{"formula": "beta-lithium aluminide", "xc": "PET-OMat-S (machine-learned potential)", "V/N [Å^3/atom]": 16}
{"formula": "cubic strontium fluoride", "sg": "Fm-3m, No. 225", "xc": "PBEsol", "ν_VRH": 0.299, "longitudinal wave velocity of the polycrystalline aggregate [km/s]": 5.256, "polycrystalline shear wave velocity [km/s]": 2.815, "ΘD (elastic) [K]": 371.5, "experimental value": "Poisson's ratio 0.29 (cubic, 293 K, polycrystal average from single-crystal data), longitudinal speed of sound 5.21 km/s (fluorite, polycrystal), transverse speed of sound 2.845 km/s (300 K, Hill average of single-crystal elastic constants), Debye temperature 378 K (cubic, single crystal)"}
{"formula": "antiperovskite Ca3NSb", "case": "-0.8% uniaxial strain parallel to [001]", "xc": "RPBE", "CBM effective mass [mₑ]": 0.18}
{"formula": "TaAl3", "sg": "P4/mmm", "xc": "PET-MAD-S 1.6 (machine-learned potential)", "V/N [Å^3/atom]": 16, "experimental value": "TaAl3 (I4/mmm): volume 15.75 Å³/atom (293 K, diffraction)"}
{"formula": "cubic zinc selenide", "xc": "PET-MAD-S 1.6 (machine-learned potential)", "V/N [Å^3/atom]": 23, "experimental value": "volume 22.76 Å³/atom (diffraction)"}
{"formula": "tetragonal ZrVC2", "sg": "P4/mmm, No. 123", "xc": "PET-OMAD-S (machine-learned potential)", "formation enthalpy [eV per atom]": -0.5}
{"formula": "B1 titanium carbide", "xc": "PBEsol", "bulk modulus B [GPa]": 267, "experimental value": "bulk modulus 242 GPa (NaCl structure, from elastic constants)"}
{"formula": "B2 VRu", "sg": "Pm-3m", "xc": "LAK", "remark": "doubtful", "density of states within about 0.4 eV of the Fermi energy [states/eV per atom]": 1.365}